compound & space group & system & method & remark & result & experiment \\
\hline
trigonal IrPt₂ & P3̄m1, No. 164 & Ru-for-Ir substitution, 1 in 9 & HSE & doubtful: it includes the strain energy of another functional's geometry & ΔE_sub -0.2 eV & - \\
YVO4 & I41/amd & - & GGA-PBEsol & - & unit cell dimension a 7.111 Å; length of lattice vector c 6.242 Å & a = 7.107, c = 6.303 Å (295 K, powder XRD) \\
monoclinic MgC₂O₄ & P2₁/c, No. 14 & neutral O vacancy defect (2-fold site), 28-atom cell, from the pure elements & revTPSS & doubtful: it includes the strain energy of another functional's geometry & E_form 4.6 eV & - \\
tetragonal LaRhPF & P4/nmm, No. 129 & - & r2SCAN+SOC & - & DOS within ~0.2 eV of EF 0.364 states/eV per atom & - \\
monoclinic BaSn₅Te₆ & C2/m, No. 12 & - & GGA-PBEsol & - & me* 0.11 mₑ & - \\
trigonal In₃Ga₅Se₈ & P3m1, No. 156 & neutral Se vacancy defect (site 8 of 8), 64-atom cell, from the pure elements & HSE06+D3(BJ) & doubtful: it includes the strain energy of another functional's geometry & E_form 2.5 eV & - \\
monoclinic Cu₂GeS₃ & - & - & TPSSh & - & calculated VBM–CBM gap 0.9 eV & band gap = 1.65 eV (powder, 295 K, quantum-efficiency edge) \\
monoclinic Ti₃Si₅Ge & C2, No. 5 & - & r2SCAN-L & doubtful: it includes the strain energy of another functional's geometry & ΔEf -0.4 eV atom⁻¹ & - \\
Cu4In2Al2S6TeSe & P1 & - & PBE0 & - & calculated VBM–CBM gap 2.5 eV & - \\
trigonal Mg₃CuAl₃Ge₂ & P31m, No. 157 & Sb-for-Ge substitution, 1 in 6 & LDA & doubtful: it includes the strain energy of another functional's geometry & ΔE_sub 0.3 eV & - \\
LaHfAu2Ga2 & P-6m2 & (11-20) surface, 6.7 Å film & r²SCAN & - & electron work function 4.0 eV & - \\
KNaLaTaO5 & P4/nmm & Mo substituting for Ta, 1 in 4 & GGA-PBEsol & doubtful: two programs disagree under PBEsol & maximum site-projected spin moment 0.478 Bohr magnetons & - \\
BaAs3 & P21/c & (010) surface, 11.7 Å film & rev-vdW-DF2 & - & electron work function 4.0 eV & - \\
ScCuGe & P-62m & In substituting for Ge (next to 6 Cu and 3 Sc), 5.56% In & r²SCAN & - & DOS within ~0.4 eV of EF 0.223 states/eV per atom & - \\
CaPb2Te3 & - & (010) film, about 10 Å thick & GGA-PBEsol & - & conduction band minimum below the vacuum level 3.5 eV & - \\
rhombohedral Bi₃SbSeTe₅ & R3m, No. 160 & - & DD-r2SCANH & - & calculated largest energy gap near the Fermi level 0.717 eV; calculated occupied-unoccupied gap 0.717 eV & - \\
monoclinic HfV₃O₈ & Cm, No. 8 & - & GGA-PBEsol & - & DOS within ~0.4 eV of EF 0.409 states/eV per atom; spin polarization P close to the Fermi level 88.98 %; maximum site-projected spin moment 0.950 Bohr magnetons & - \\
orthorhombic H₂HgNBr & Pmma, No. 51 & - & rev-vdW-DF2 & - & volume 17 A^3/atom & - \\
tetragonal Sc₂AgAl₂ & P4/mbm, No. 127 & neutral Ag on the Sc site, 30-atom cell & r²SCAN & - & average outward displacement of the defect's nearest neighbors -0.045 Å; maximum host-atom displacement Δr_max 0.230 Å & - \\
hexagonal MnFe₆Ge₆ & P6/mmm, No. 191 & - & r²SCAN & doubtful & polycrystalline shear modulus in the Voigt-Reuss-Hill approximation 73.20 GPa; Hill-averaged Young's modulus 183.9 GPa; elastic tensor component C11 252.6 GPa; elastic tensor component C12 85.54 GPa; elastic tensor component C13 47.56 GPa; elastic tensor component C33 265.7 GPa & - \\
orthorhombic Hf₃ZnP & Cmcm, No. 63 & - & PET-OMAD-S (machine-learned potential) & - & bulk modulus B0 121 GPa & - \\
monoclinic BiSeCl & P2₁/m, No. 11 & - & HSE06+D3(BJ) & - & volume 28 A^3/atom & - \\
BaNb4O6 & Cmmm & - & AM05 & - & DOS within ~0.4 eV of EF 0.276 states/eV per atom & - \\
monoclinic Hf₃S₂Se₃Te & Cm, No. 8 & - & r2SCAN+D3(BJ) & - & volume 26 A^3/atom & - \\
FeCo₂B & - & thin film exposing the (010) face, about 10 Å thick, with Mn for the outermost Co & HSE & - & magnetization M 2.0 μB per atom & - \\
tetragonal KHBr₂ & I4/mcm, No. 140 & Se-for-Br substitution, 1 in 16 & WC & - & ΔE_sub 2.8 eV & - \\
hexagonal YSi₂ & - & Sn-for-Si substitution, 1 in 16 & N12 & - & DOS within ~0.4 eV of EF 0.512 states/eV per atom & - \\
Au2InSn & Pmmn & - & GGA-PBEsol & - & ΔEf -0.2 eV atom⁻¹ & - \\
RuCo2Cu & P4/mmm & Ag substituting for Cu, 1 in 8 & MS-B86bl & doubtful: it includes the strain energy of another functional's geometry & ΔE_sub 1.0 eV & - \\
tetragonal BaAl₂Sn₂ & P4/nmm, No. 129 & neutral Ba vacancy defect, 30-atom cell & HSE & - & DOS within ~0.4 eV of EF 0.282 states/eV per atom & - \\
orthorhombic Si₂Te & Cmcm, No. 63 & freestanding sheet, 3 layers & r2SCAN+rVV10 & - & energy of cleavage 0.3 J/m2 & - \\
tetragonal AuAlS₂ (101) & P4₂/m, No. 84 & 4.2 Å film & WC & doubtful: it includes the strain energy of another functional's geometry & surface formation energy 0.5 J/m2 & - \\